{"formula": "ilmenite CoO3Ti", "experiment": "ordered moment 3.08 μB (ilmenite, for Co, 1.5 K, neutron powder diffraction)", "xc": "r²SCAN0", "μ_spin(Co) [μ_B]": 2.64}
{"formula": "rock salt CsF", "sg": "Fm-3m, No. 225", "experiment": "shear modulus 9.61 GPa (NaCl structure, polycrystal, 298 K, Voigt-Reuss-Hill average of single-crystal constants, from single-crystal elastic constants), Young's modulus 25.41 GPa (NaCl structure, polycrystal, 298 K, Voigt-Reuss-Hill average of single-crystal constants, from single-crystal elastic constants), Poisson's ratio 0.318 (Voigt-Reuss-Hill average of Haussühl's measured elastic constants), C11 44.06 GPa (NaCl structure, single crystal, 298 K, adiabatic, ultrasonic), C12 13.8 GPa (NaCl structure, single crystal, 298 K, adiabatic, ultrasonic)", "xc": "vdW-DF3-opt2", "isotropic shear modulus [GPa]": 11.0, "effective isotropic Young modulus Y [GPa]": 29.0, "aggregate Poisson's ratio": 0.320, "second-order elastic constant C11 [GPa]": 55.0, "second-order elastic constant C12 [GPa]": 12.8, "second-order elastic constant C13 [GPa]": 12.8}